Calculated properties

TaSnS2 in P6_3/mmc, biaxial ε∥ = +2%, (0001) plane by DFT (r2SCAN) -> lattice parameter along the a axis 3.393 Å, unit cell dimension c 17.41 Å, D_calc 6.961 g/cm³, mean nearest-neighbour (NN) spacing 2.569 Å, shortest S–X distance (X in the first shell) 2.484 Å, d_max from S to its first coordination shell 2.484 Å; vs measured: unstrained TaSnS2 (P63/mmc): a = 3.306, c = 17.442 Å (powder X-ray diffraction), density = 7.31 g/cm³ (density from cell, neutron powder diffraction)
BaPbTi2O6 in P4mm by DFT (r2SCAN) -> mean atomic volume 12.7 Å³ per atom
hexagonal HgO, (0001)-plane biaxial strain: +1.5%, cell clamped out of plane by HSE06@PBE -> computed minimum direct band gap 2.469 eV
ordered In0.5Al0.5N in R3m by rev-vdW-DF2 -> mean atomic volume 13.3 Å³ per atom
ordered Ga0.75Al0.25P0.875As0.125 in P3m1 by PBEsol+D3(BJ) -> hole effective mass mh* harmonically averaged over directions 0.314 m_0
TiTaNbCo9 in Amm2, uniaxial strain ∥ [001]: -3% by DFT (PBE) -> energy difference ΔE with respect to the unstrained lattice 3.773 meV/atom, axial stress under uniaxial loading (tensile positive) -9.915 GPa
Ge2SbAlTe5 in P3m1 by rVV10 -> mean atomic volume 30.4 Å³ per atom
Ga3NPAs in Cm, biaxial ε∥ = -1%, (001) plane by DFT (PBE) -> computed band gap Eg 0.00 eV